{"compound": "high tridymite (silicon(IV) oxide)", "experiment": "SiO2 (amorphous, fused silica): band gap 9.0 eV (298 K)", "method": "r²SCANh", "calculated energy gap [eV]": 6.85}
{"compound": "Si7C", "space_group": "P-43m", "system": "-3% biaxial strain in the (001) plane", "method": "GFN1-xTB (tight binding)", "calculated energy gap [eV]": 0.00}
{"compound": "Ba₃PbS₄", "space_group": "Pm3̄m", "method": "optB88-vdW", "calculated energy gap [eV]": 1.82}
{"compound": "ditantalum pentoxide", "space_group": "Pmm2", "system": "P = 5 GPa", "experiment": "Ta2O5 (phase not stated) at ambient pressure: band gap 4.0 eV (approximate)", "method": "HSE06@PBE", "calculated energy gap [eV]": 3.97}
{"compound": "famatinite Ga₀.₇₅Al₀.₂₅As", "system": "+0.5% (100) biaxial strain", "experiment": "Ga0.75Al0.25As (alloy, F-43m): band gap 1.81 eV (film, 300 K, direct, reflectivity)", "method": "HSE06@PBE", "calculated energy gap [eV]": 1.51}
{"compound": "MgSiO3", "space_group": "R3c", "experiment": "MgSiO3 (enstatite, Pbca): band gap 8.8 eV (300 K, normal-incidence specular reflectance)", "method": "GW (G0W0 from PBEsol)", "calculated energy gap [eV]": 7.74}
{"compound": "Mn₅Pd", "space_group": "P3̄m1", "method": "GGA-PBEsol", "calculated energy gap [eV]": 0.00}
{"compound": "In₂GaP₂Bi", "space_group": "P3m1", "system": "-1.5% (0001) biaxial strain", "method": "GGA-PBEsol", "calculated energy gap [eV]": 0.00}
{"compound": "trigonal GST-124", "method": "LDA (VWN)", "calculated energy gap [eV]": 0.23}
{"compound": "MgCd₂Zn₃O₆", "space_group": "Cm", "system": "P = 5 GPa", "method": "HSE06@PBE", "calculated energy gap [eV]": 2.16}
{"compound": "L1₁-ordered PtCu", "system": "uniaxial ε_[0001] = +2%, ε⊥ = 0", "method": "optB86b-vdW", "calculated energy gap [eV]": 0.00}
{"compound": "Si₄GeC₂Sn", "space_group": "Pm", "system": "(100)-plane biaxial strain: +4.5%, cell clamped out of plane", "method": "optB88-vdW", "calculated energy gap [eV]": 0.00}
{"compound": "ordered AlP₀.₄As₀.₆", "space_group": "I4̄m2", "system": "uniaxially strained by -1% along [100]", "method": "HSE", "calculated energy gap [eV]": 2.01}
{"compound": "KBiSn₂O₆", "space_group": "Amm2", "system": "P = 8 GPa", "method": "GGA-PBE", "calculated energy gap [eV]": 2.01}
{"compound": "ordered Bi₂Se₀.₅S₂.₅", "system": "two-dimensional crystal", "method": "PBEsol0", "calculated energy gap [eV]": 2.36}
{"compound": "dolomite-type CaB₂SnO₆", "system": "P = 8 GPa", "method": "AM05", "calculated energy gap [eV]": 4.08}
{"compound": "Rb₂PdC₂", "space_group": "P3̄m1", "experiment": "optical gap 2.77 eV (at the absorption edge's inflection point, at an unstated temperature, by diffuse reflectance, on a powder)", "method": "GGA-PBE", "calculated energy gap [eV]": 1.55}
{"compound": "lithium antimony hexafluoride", "space_group": "R3̄", "method": "r²SCAN", "calculated energy gap [eV]": 6.47}
{"compound": "BeCd₃S₂Se₂", "space_group": "P3m1", "method": "GW (G0W0 from PBEsol)", "calculated energy gap [eV]": 1.67}
{"compound": "YTaO4", "space_group": "P21", "system": "-0.5% biaxial strain in the (010) plane", "experiment": "unstrained YTaO4 (phase not stated): optical gap 5.1 eV (absorbance spectrum)", "method": "HSE06@PBE", "calculated energy gap [eV]": 5.00}
{"compound": "Pb2HfTiO6", "space_group": "P4/mmm", "method": "HSE", "calculated energy gap [eV]": 2.87}
{"compound": "ZB gallium monoarsenide", "experiment": "band gap 1.42 eV (298 K, direct)", "method": "GW (G0W0 from PBE)", "calculated energy gap [eV]": 0.95}
{"compound": "NaSbSeTe", "system": "sheet, -2.4% uniaxial strain along a shortest lattice vector", "method": "HSEsol", "calculated energy gap [eV]": 0.19}
{"compound": "SnSi2Ge3", "space_group": "I-4m2", "method": "GW (G0W0 from PBE)", "calculated energy gap [eV]": 0.69}
{"compound": "InGaSeTe", "space_group": "P3m1", "system": "strained +5.4% in shear between [112̄0] and [11̄00]", "method": "HSE06@PBE", "calculated energy gap [eV]": 0.80}
{"compound": "Ge₂Sb₂SeTe₄", "space_group": "Cm", "system": "(010)-plane biaxial strain: -4.5%, cell clamped out of plane", "experiment": "Ge2Sb2SeTe4 (alloy, R-3m): band gap 0.59 eV (film, FTIR reflectance and ellipsometry)", "method": "LAK", "calculated energy gap [eV]": 0.00}
{"compound": "Pb₃HfZr₂Se₉", "space_group": "P3m1", "method": "r²SCAN", "calculated energy gap [eV]": 0.41}
{"compound": "GaB₂AsSb₂", "space_group": "Imm2", "method": "PBEsol0", "calculated energy gap [eV]": 1.69}
{"compound": "Sb₂STe₂", "space_group": "R3m", "system": "-0.5% (0001) biaxial strain", "method": "HSE06@PBE", "remark": "doubtful: the k-points may have missed a band edge, or a crossing of bands", "calculated energy gap [eV]": 0.66}
{"compound": "LiAg₂", "space_group": "P2/m", "system": "uniaxially strained by +1.5% along [010]", "method": "LDA", "calculated energy gap [eV]": 0.00}
{"compound": "RuMo", "space_group": "Pm3̄m", "experiment": "Mo0.5Ru0.5 (alloy): band gap 0 eV (a metal, no gap)", "method": "r²SCAN", "calculated energy gap [eV]": 0.00}
{"compound": "scandium oxide fluoride", "space_group": "R3̄m", "method": "HSE03", "calculated energy gap [eV]": 6.00}